Li5TlO4 (P42/nmc) / DFT-r2SCAN / incompressibility: 85 GPa
AsO<sub>8</sub>PY<sub>2</sub> (I-4m2, no. 119) / DFT-r2SCAN / incompressibility: 143 GPa
Nd₂Rh₂Al (Fdd2) / DFT-r2SCAN / incompressibility: 93 GPa
S<sub>8</sub>TaV<sub>4</sub> (Cm, no. 8) / DFT-r2SCAN / incompressibility: 46 GPa
O<sub>16</sub>RbSc<sub>3</sub>Ta<sub>2</sub>Te<sub>2</sub> (P2/c, no. 13) / DFT-r2SCAN / incompressibility: 121 GPa
Ni<sub>7</sub>Pd<sub>5</sub> (C2/m, no. 12) / DFT-r2SCAN / incompressibility: 185 GPa
titanium(IV) nitride (Pm-3m, no. 221) / r2SCAN+rVV10 / incompressibility: 273 GPa; vs lab value: Ti3N4 (I-43d): bulk modulus 290 GPa (X-ray P-V equation of state in a diamond anvil cell)
AsFe<sub>2</sub>O<sub>8</sub>V (Pmmn, no. 59) / r2SCAN+U / incompressibility: 97 GPa
molybdenum trioxide (Fdd2, no. 43) / DFT-r2SCAN / incompressibility: 24 GPa
BaRbSe<sub>4</sub>V (Pnma, no. 62) / DFT-r2SCAN / incompressibility: 25 GPa
Ag2CdSnSeS3 (Cm) / r2SCAN+rVV10 / incompressibility: 57 GPa
C<sub>27</sub>W<sub>26</sub> (P-6m2, no. 187) / DFT-r2SCAN / incompressibility: 383 GPa
CP<sub>2</sub>V<sub>2</sub> (P6<sub>3</sub>/mmc, no. 194) / DFT-PBEsol / incompressibility: 199 GPa
vanadium(II) phosphate (Cmc2<sub>1</sub>, no. 36) / r2SCAN+U / incompressibility: 101 GPa
M-yttrium tantalate (C2/c, no. 15) / DFT-r2SCAN / incompressibility: 165 GPa
As<sub>2</sub>CsPd<sub>2</sub> (C2/m, no. 12) / DFT-PBEsol / incompressibility: 36 GPa